Calculated properties

GW (G₀W₀@PBEsol) gives RuFeS4 (space group P2/m) (+1% biaxial strain in the (010) plane) a calculated minimum direct energy gap of 1.027 eV.
PBE0@PBE predicts that CsLiTa2O6 (space group R3m) has a calculated minimum direct energy gap of 5.372 eV.
GW (G₀W₀@PBE) predicts that wurtzite MgO (space group P63mc) (+1.6% uniaxial strain along [11-20], other dimensions held) has a calculated minimum direct energy gap of 5.491 eV. Experimentally, unstrained MgO (rock salt, Fm-3m) has a band gap of 7.83 eV.
HSE06 hybrid DFT gives rock-salt PbTe (space group Fm-3m) a calculated minimum direct energy gap of 1.260 eV. In experiments on it, the smallest direct gap is 0.32 eV (rocksalt, 300 K, direct).
GGA-PBEsol gives CdPbS2O6 (space group Pm, monoclinic) (+3% uniaxial strain along [001], other dimensions held) a calculated minimum direct energy gap of 3.072 eV.
GW (G₀W₀@PBE) predicts that ZrHfS4 (space group P-3m1, trigonal) has a calculated minimum direct energy gap of 2.404 eV.
DFT-LDA predicts that In2BrI (space group Cm) has a calculated minimum direct energy gap of 0.618 eV.
LDA+U gives hafnium dioxide (HfO2) (space group P4_2/mnm, tetragonal) (on the lattice of TiO2) a calculated minimum direct energy gap of 4.138 eV. In experiments on unstrained HfO2 (phase not stated), the smallest direct gap is 5.9 eV.
GW (G₀W₀@PBE) predicts that SnSiC2 (space group P3m1, trigonal) (on the lattice of PbSiC2) has a calculated minimum direct energy gap of 2.216 eV.
r2SCAN meta-GGA gives barium dihydride (BaH2) (space group Fm-3m, cubic) (on the lattice of SrH2) a calculated minimum direct energy gap of 1.306 eV.
AM05 gives Sn2GeS3 (space group P-3m1, trigonal) (remark: doubtful: the gap is so narrow that the bands may be crossed or inverted) a calculated minimum direct energy gap of 0.024 eV.
DFT-LDA predicts that Sn2LaNaO6 (space group Fm-3m, cubic) (at 2.5 GPa) has a calculated minimum direct energy gap of 2.124 eV.
HSE06@PBE gives tetragonal zirconium oxide (+3.38% shear strain between [110] and [001]) a calculated minimum direct energy gap of 6.217 eV. As measured, ZrO2 (tetragonal, P42/nmc) has a smallest direct gap of 5.87 eV (film, nanostructure, 5 nm layers in Al2O3 nanolaminate, Al2O3 absorption subtracted, optical transmission and reflection).
GW (G₀W₀@PBE) gives Ga4TeSe3 (space group P3m1) (+1% biaxial strain in the (0001) plane, other dimensions held) a calculated minimum direct energy gap of 0.946 eV.
HSE06 hybrid DFT gives In2Zn2S5 (space group P-3m1, trigonal) a calculated minimum direct energy gap of 1.279 eV. Experimentally, In2Zn2S5 (IIIa, R3m) has a band gap of 2.62 eV (300 K, direct, E perpendicular to c, reflection).
GLLB-SC gives iron diboride (FeB2) (space group Pnma, orthorhombic) (+2% biaxial strain in the (010) plane, other dimensions held) a calculated minimum direct energy gap of 0.919 eV.
GGA-PBE predicts that Cd4SeTe3 (space group Cm, monoclinic) (-2.4% biaxial strain in the (100) plane) has a calculated minimum direct energy gap of 0.389 eV.
GW (G₀W₀@PBE) gives potassium hydride (KH) (space group Fm-3m, cubic) a calculated minimum direct energy gap of 6.096 eV.
GLLB-SC gives TiZrHfPb3O9 (space group P3m1, trigonal) (-1% biaxial strain in the (0001) plane) a calculated minimum direct energy gap of 4.629 eV.
HSEsol predicts that TaGaS2Se2 (space group Pm, monoclinic) has a calculated minimum direct energy gap of 0.509 eV.
HSE06@PBE gives MgZnO2 (space group R3m) (-0.75% biaxial strain in the (10-10) plane) a calculated minimum direct energy gap of 3.460 eV. In experiments on MgZnO2 (alloy, P63mc), the band gap is 4.5 eV (film).
PBE0@PBE gives KAsO2 (space group Pbcm) a calculated minimum direct energy gap of 5.903 eV.
HSE06 hybrid DFT gives AlGa2As2P (space group I-4m2, tetragonal) a calculated minimum direct energy gap of 1.977 eV.
GGA-PBE gives ZnCd2MgTe4 (space group Cm, monoclinic) (+2% biaxial strain in the (001) plane) a calculated minimum direct energy gap of 0.839 eV.